First-principles data

We ran DFT (PBEsol) on CdZn2S2Se in Cmc2_1 and found that its volume is 21.9 Å³/atom.

When InAl2NAs2 in Cm (under 12 GPa pressure) is calculated with r2SCAN meta-GGA, the volume is 17.4 Å³/atom.

When mercury sulfide in P4_2/mnm is calculated with Stillinger-Weber (force field), the volume is 27.1 Å³/atom. When HgS (F-43m) is measured, the volume is 25.05 Å³/atom (diffraction).

When Cu3Al5 in Fmm2 is calculated with PET-OMAD-S (machine-learned potential), the volume is 13.9 Å³/atom.

When CuAu-ordered InGaP2 in P-4m2 (1 + 1 superlattice) is calculated with r2SCAN meta-GGA, the volume is 22.9 Å³/atom.

When TiNBr in R-3m (-2% uniaxial strain along [11-20]) is calculated with r2SCAN+rVV10, the volume is 16.0 Å³/atom. Experimentally, unstrained TiNBr (Pmmn) has a volume of 18.26 Å³/atom (diffraction).

When ZnCdTe2 in P-4m2 (3 + 3 superlattice) is calculated with DFT (PBEsol), the volume is 30.9 Å³/atom.

When CaF2-type iron disilicide ((001) in-plane biaxial strain of +1.2%) is calculated with WC, the volume is 12.9 Å³/atom. In experiments on unstrained FeSi2 (P4/mmm), the volume is 12.88 Å³/atom (diffraction).